Formula  Symmetry  Case  experiment  Method  Remark  Result
KFeF6  R-3  -  -  vdW-DF-cx  -  magnetic moment 0.38 μB/atom
EuHgSnSe4  Ama2  -  -  PBE+U  -  max. atomic spin moment m_s 6.740 μB
CuCN2  P63/mmc  -  CuCN2 (Cmcm): volume 10.86 Å³/atom (diffraction)  PET-OMat-S (machine-learned potential)  -  mean atomic volume 10.3 A^3/atom
VCr2B4  Immm  -  -  DFT-r2SCAN  -  heat of formation -0.55 eV per atom
lead iodide (PbI2)  -  ultrathin sheet  -  DFT (LDA)  -  electron effective mass m* 0.23 m0
Sr2Mg2ZnAu3Al4  Cm  on the lattice of Sr2Mg2ZnAu3Ga4  -  DFT-r2SCAN  doubtful  DOS within ~0.4 eV of E_F 0.331 states/eV per atom
MoPt12  Im-3  -  -  EAM (force field)  -  shear modulus (VRH average) 48.96 GPa; Young's modulus (Voigt–Reuss–Hill average) 136.9 GPa; elastic stiffness coefficient c11 307.1 GPa; elastic stiffness coefficient c12 182.3 GPa; elastic stiffness coefficient c44 41.61 GPa; Hill-averaged Poisson ratio 0.398
Nb5Cu  P4/mmm  -  -  DFT-r2SCAN  -  theoretical band gap 0.00 eV
Cd3SbBr3  Pm  -  -  BLYP  -  bulk elastic modulus 12 GPa
Mo2TiVSe8  Pmm2  -  -  r2SCAN+D3(BJ)  -  theoretical band gap 0.00 eV
TaPt2Se3Te3  Cm  -  -  r2SCAN+D3(BJ)  -  minimum first-shell distance around Ta 2.454 Å; distance from tantalum to the furthest atom in its first coordination sphere 2.836 Å
CeCu2Al3  P6/mmm  -  -  SevenNet-0 (machine-learned potential)  -  bulk elastic modulus 98 GPa